Calculated properties

| crystal | space group | case | method | result | experimental value |
|---|---|---|---|---|---|
| Pb15TiO17 | Pmm2 | - | at 0 K, r²SCAN+rVV10 | max. clamped EO coefficient rij 1.19 pm/V; largest product of refractive index cubed and clamped Pockels coefficient 17.4 pm/V; maximum clamped electro-optic figure of merit n³r/ε (ε along the field) 1.44 pm/V | - |
| BaPd2O4 | I4_1/a | - | r2SCAN | mass density 6.73 g/cm³; E_hull (compound itself excluded from the hull) 76 meV atom⁻¹; energy of cohesion 4.37 eV per atom; D(EF) 0.46 per eV per atom | - |
| Mg2Sn9O13 | C2/m | - | r2SCAN | mass density 6.05 g/cm³; E_hull (compound itself excluded from the hull) 120 meV atom⁻¹; energy of cohesion 4.57 eV per atom; D(EF) 0.04 per eV per atom | - |
| Ca3V2O8 | C2/m | - | HSE06 | theoretical Eg^dir 5.30 eV | Ca3V2O8 (R3c): optical gap 3.5 eV (fundamental absorption boundary, optical absorption) |
| Ti3OsB4 | Amm2 | - | PBEsol | G 186 GPa; Young's modulus of elasticity 451 GPa | - |
| NaLa(SO4)2 | P-1 | - | r²SCAN+rVV10 | volume 12.3 A^3/atom | volume 12.27 Å³/atom (diffraction) |
| BaCa5O6 | C2/m | - | r2SCAN | K0 104 GPa | - |
| Pb4As3 | R-3m | - | the Boltzmann equation for a metal (r²SCAN, scaled by Ziman's formula, with PBEsol's spin-orbit correction) | electrical resistivity due to phonon scattering at 77 K in the Ziman approximation, using r2SCAN with any correction for spin-orbit interaction 10.75 μΩ cm | - |
| Ba4Ga2O7 | P2_1/c | - | HSE06 | theoretical Eg^dir 5.07 eV | - |
| ZnBeS2 | R3m | (01-18) facet | r2SCAN | surface energy γ 0.55 J/m^2 | - |
| Fe5Ir3 | Cmmm | - | r²SCAN, with independent particles | imaginary part of the film's refractive index at 193 nm 1.94; index of refraction of the film at 193 nm 1.20; layer thickness d (OD = 3, λ = 193 nm) 57 nm | - |
| Hg2WO4 | C2/c | - | HSE06 | net spin moment 0.00 μB/atom | - |